DFT results

NaCl-type ScSe, -0.75% uniaxial strain along [110] by PBEsol (remark: doubtful) -> intrinsic resistivity at 300 K 48.3 micro-ohm cm
A15 V3Ir (Pm-3n) by PBEsol -> intrinsic resistivity at 300 K 23.9 micro-ohm cm
ScAs (Fm-3m), on the lattice of ScP by PBEsol -> intrinsic resistivity at 300 K 10.4 micro-ohm cm [measured: unstrained ScAs (Fm-3m): resistivity = 219 μΩ cm (powder, 300 K, four-lead)]
rock-salt HfN, +1.6% uniaxial strain along [110] by PBEsol -> intrinsic resistivity at 300 K 11.6 micro-ohm cm [measured: unstrained HfN (rock-salt, Fm-3m): resistivity = 33 μΩ cm (bulk, approximate)]
AlB2-type ScB2 (P6/mmm), +2.25% shear strain between [11-20] and [1-100] by r2SCAN -> intrinsic resistivity at 300 K 8.8 micro-ohm cm [measured: unstrained ScB2 (P6/mmm): resistivity = 55 μΩ cm]
L12 YPt3 (Pm-3m) by r2SCAN -> intrinsic resistivity at 300 K 13.9 micro-ohm cm
hcp Zn (P63/mmc) by r2SCAN -> intrinsic resistivity at 300 K 6.2 micro-ohm cm [measured: resistivity = 5.9 μΩ cm (cph)]
LaAl2Ge2 (P-3m1), +2% uniaxial strain along [0001], other dimensions held by PBEsol -> intrinsic resistivity at 300 K 23.4 micro-ohm cm
TiTaC2 (P4/mmm), on the lattice of ZrTaC2 by PBEsol -> intrinsic resistivity at 300 K 25.8 micro-ohm cm
B2 IrAl (Pm-3m) by PBEsol -> intrinsic resistivity at 300 K 3.4 micro-ohm cm
Sc2BC2 (I4/mmm) by PBEsol -> intrinsic resistivity at 300 K 18.1 micro-ohm cm
rock-salt ZrC (Fm-3m), -1.5% biaxial strain in the (001) plane by PBEsol -> intrinsic resistivity at 300 K 14.2 micro-ohm cm [measured: unstrained ZrC (Fm-3m): resistivity = 42 μΩ cm (298 K)]
NbMo2 (I4/mmm) by PBEsol -> intrinsic resistivity at 300 K 4.8 micro-ohm cm
TaHfC2 (P-3m1) by r2SCAN -> intrinsic resistivity at 300 K 34.9 micro-ohm cm
CsCl-type RuAl, -2.25% biaxial strain in the (111) plane by PBEsol -> intrinsic resistivity at 300 K 6.3 micro-ohm cm [measured: unstrained RuAl (Pm-3m): resistivity = 14.3 μΩ cm (polycrystal, 300 K, van der Pauw)]
PdAuSnSb (P3m1) by PBEsol -> intrinsic resistivity at 300 K 14.6 micro-ohm cm
IrO2 (P42/mnm), +1.2% biaxial strain in the (001) plane by PBEsol -> intrinsic resistivity at 300 K 8.6 micro-ohm cm [measured: unstrained IrO2 (rutile, P42/mnm): resistivity = 35 μΩ cm (bulk)]
Ti2CS MAX phase, at 10 GPa by PBEsol -> intrinsic resistivity at 300 K 12.4 micro-ohm cm [measured: Ti2CS (211 MAX phase, P63/mmc) at ambient pressure: resistivity = 52 μΩ cm (300 K)]
D022 TaAl3 (I4/mmm) by PBEsol (remark: doubtful) -> intrinsic resistivity at 300 K 23.7 micro-ohm cm [measured: resistivity = 141.9 μΩ cm]
TiAl (I41/amd) by PBEsol -> intrinsic resistivity at 300 K 27.8 micro-ohm cm [measured: TiAl (phase not stated): resistivity = 48.5 μΩ cm (fused sample)]
TaVN (P3m1), on the lattice of TaNbN by PBEsol -> intrinsic resistivity at 300 K 21.8 micro-ohm cm
B11 ZrAg by PBEsol -> intrinsic resistivity at 300 K 14.6 micro-ohm cm
tetragonal Pt2Si, -1% biaxial strain in the (001) plane by PBEsol -> intrinsic resistivity at 300 K 4.0 micro-ohm cm [measured: Pt2Si (I4/mmm): resistivity = 35.2 μΩ cm (film, 295 K, four-point probe)]
rock-salt TiC, -0.5% uniaxial strain along [111] by r2SCAN -> intrinsic resistivity at 300 K 11.7 micro-ohm cm [measured: unstrained TiC (cubic (A1), Fm-3m): resistivity = 68 μΩ cm]